Calculated properties

DFT (LDA) predicts that TiSi2C3 [No. 156] ((0001) biaxial strain, ε = +1.5%) has a calculated minimum direct band gap of 1.270 eV.

DFT-r2SCAN gives SrGaSnH [No. 156] ((0001) biaxial strain, ε = +1.6%) a softest optical mode frequency at q = 0 (negative if unstable) of 99.07 cm⁻¹.

TPSS predicts that Hf2ZrC2N [No. 107] has a density of states within about 0.2 eV of the Fermi energy of 0.199 states/eV per atom.

PET-OMat-S (machine-learned potential) predicts that omega-phase titanium (4 GPa) has an atomic volume of 17 Å^3/atom. Measurements on Ti (P63/mmc) at ambient pressure find a volume of 17.66 Å³/atom (diffraction).